Experimentally, unstrained CaAl2S4 (Fddd) has a band gap of 4.63 eV (single crystal, 300 K, optical energy gap). CaAl2S4 [I422] (-0.8% uniaxial strain along [100]) was studied in GW (G0W0 from r2SCAN), where its calculated lowest direct band-gap energy E_dir equals 5.636 eV.